Simulation summary

## Ba2Rh in P6_3mc
HSE06 results
D(E) averaged from about 0.2 eV below to about 0.2 eV above EF: 0.549 states/eV per atom
VRH shear modulus G: 5.26 GPa
aggregate Young's modulus Y (VRH): 13.68 GPa
C11: 31.19 GPa
C12: 12.64 GPa
C13: 5.03 GPa

## SrMg2Se3 in Immm
vdW-DF2 results
frequency of the lowest Γ-point optical mode (negative values denote imaginary frequencies): -118.0 cm⁻¹

## MgGa2Se4 in I-42m
PBEsol results
volume per atom: 25 Å³ per atom

## CoGe2 in I4/mcm
HSE06 results
volume per atom: 13 Å³ per atom

## IrNi5 in Cmmm, -2.25% biaxial strain in the (010) plane
r²SCAN results
magnetization M: 0.8 Bohr magnetons per atom

## 2H-ZnS
r²SCAN results
volume per atom: 20 Å³ per atom
observed: volume 19.81 Å³/atom (diffraction)

## ordered Hg0.25Zn0.75Se in P3m1
PBEsol results
frequency of the lowest Γ-point optical mode (negative values denote imaginary frequencies): 24.36 cm⁻¹
directionally averaged lattice thermal conductivity κL at 300 K: 2.322 W/m-K
κph(300 K) perpendicular to the c axis: 2.890 W/m-K
lattice thermal conductivity (κxx + κyy + κzz)/3 at 300 K with one isotope per element: 2.386 W/m-K

## Sc2S3 in R-3, at 1.5 GPa
r2SCAN+D3(BJ) results
remark: without LO-TO splitting
ω_max(Γ): 370 cm⁻¹

## HgZn3Se2Te2 in Pm
r2SCAN+SOC results
remark: doubtful: it includes the strain energy of another functional's geometry
formation energy per atom: -0.6 eV atom⁻¹

## In4Au4BiSb3 in P-43m
HSE06 results
remark: without LO-TO splitting
ω_max(Γ): 135 cm⁻¹

## ordered Ge0.5Si2.5C in Amm2, at 3 GPa
TPSS results
D(E) averaged from about 0.2 eV below to about 0.2 eV above EF: 0.135 states/eV per atom

## Cd2Hg2S3Te in Pc
HISS results
calculated bandgap energy: 1.5 eV

## Ba2C in P4/nmm
HSE06 results
D(E) averaged from about 0.2 eV below to about 0.2 eV above EF: 0.876 states/eV per atom

## MoCu3 in Fm-3m
EAM (force field) results
remark: without LO-TO splitting
ω_max(Γ): 222 cm⁻¹

## MnIn in P6/mmm
PET-OMat-S (machine-learned potential) results
remark: without LO-TO splitting
ω_max(Γ): 210 cm⁻¹

## GaAlBi2 in R3m
HSE06 results
frequency of the lowest Γ-point optical mode (negative values denote imaginary frequencies): 34.42 cm⁻¹